Simulation summary

| Crystal | Symmetry | Case | Functional | Remark | Highest-frequency Γ mode without LO–TO splitting [cm-1] | expt. |
|---|---|---|---|---|---|---|
| Hf2Cu2GeSiSb2 | P-4m2 | - | PET-OMat-S (machine-learned potential) | without LO-TO splitting | 280 | - |
| Hf2V7C6 | P1 | - | PET-OMAD-S (machine-learned potential) | without LO-TO splitting | 760 | - |
| CoCu4Ag4 | I4/mmm | - | PBEsol | not the ground state; without LO-TO splitting | 218 | - |
| PbTiGe2O7 | C2 | - | SevenNet-0 (machine-learned potential) | without LO-TO splitting | 812 | - |
| Hf2RuGe2 | P4/mbm | - | PBEsol | without LO-TO splitting | 289 | - |
| InAl5As4P2 | P3m1 | - | PET-OMAD-S (machine-learned potential) | without LO-TO splitting | 432 | - |
| BaCa2Ag2Ga2 | R-3m | - | PET-OMat-S (machine-learned potential) | without LO-TO splitting | 173 | - |
| MoGaOF2 | P4/mmm | - | SevenNet-l3i5 (machine-learned potential) | without LO-TO splitting | 388 | - |
| CsNa2As | Fm-3m | - | r2SCAN | without LO-TO splitting | 134 | - |
| V2MoSi2 | P4/mbm | - | PET-OMat-S (machine-learned potential) | without LO-TO splitting | 476 | - |
| Sc4In2AlN7 | I4mm | - | MACE-MPA-0 (machine-learned potential) | without LO-TO splitting | 700 | - |
| TiPd3Si5 | Imm2 | - | MACE-MPA-0 (machine-learned potential) | without LO-TO splitting | 310 | - |
| Sc2Se2Te | Immm | - | PBEsol | without LO-TO splitting | 253 | - |
| Ba3ScSn2O9 | P-3m1 | - | MACE-MPA-0 (machine-learned potential) | without LO-TO splitting | 651 | - |
| Hf3AuN | Pm-3m | - | PET-OMat-S (machine-learned potential) | without LO-TO splitting | 570 | - |
| W5As4 | I4/m | - | PET-OMAD-S (machine-learned potential) | without LO-TO splitting | 305 | - |
| Zr2GeSbTe2 | P-4m2 | - | rev-vdW-DF2 | without LO-TO splitting | 219 | - |
| 36H-SiC | - | - | r2SCAN | without LO-TO splitting | 972 | SiC (3-layer polytype, F-43m): highest zone-centre phonon 795 cm⁻¹ (Raman) |
| KNa3I4 | Cmmm | - | PBEsol | without LO-TO splitting | 165 | - |
| Cu2GaScO4 | P-3m1 | on the lattice of Cu2GaAlO4 | PBEsol | without LO-TO splitting | 836 | - |
| BaGeBi2 | Cmcm | - | PET-MAD-S 1.6 (machine-learned potential) | doubtful: it relaxed to a cell whose proportions differ from the given one's by over 8%; without LO-TO splitting | 127 | - |
| ZnTlGaSe2Te2 | C2 | - | PET-OMat-S (machine-learned potential) | without LO-TO splitting | 225 | - |
| ScPb2TaO6 | P21/c | - | MACE-MPA-0+D3(BJ) (machine-learned potential) | without LO-TO splitting | 781 | ScPb2TaO6 (Fm-3m): highest zone-centre phonon 823 cm⁻¹ (single crystal, Raman scattering) |
| Ti2RhNi8 | C2/m | - | PBEsol | without LO-TO splitting | 279 | - |
| NiCo6Pt | P-6m2 | - | MACE-MPA-0 (machine-learned potential) | without LO-TO splitting | 249 | - |
| TiSSe | - | sheet, +2% uniaxial strain in its plane, at right angles to a shortest lattice vector | PBEsol | without LO-TO splitting | 364 | - |
| In5NSb4 | Cmmm | - | PET-OMAD-S (machine-learned potential) | without LO-TO splitting | 359 | - |
| ZrGeSi4N8 | I-4 | - | PBEsol | without LO-TO splitting | 934 | - |
| Ca2Pd4AgSb3 | P-4m2 | - | PET-OMat-S (machine-learned potential) | without LO-TO splitting | 210 | - |
| MnCo2Tl3 | P4/mmm | - | MACE-MPA-0 (machine-learned potential) | without LO-TO splitting | 145 | - |
| Ag2SnSSe2 | Cmc21 | - | PET-MAD-S 1.6 (machine-learned potential) | without LO-TO splitting | 286 | - |
| HfZrSi2C4 | P3m1 | - | PET-OMat-S (machine-learned potential) | without LO-TO splitting | 834 | - |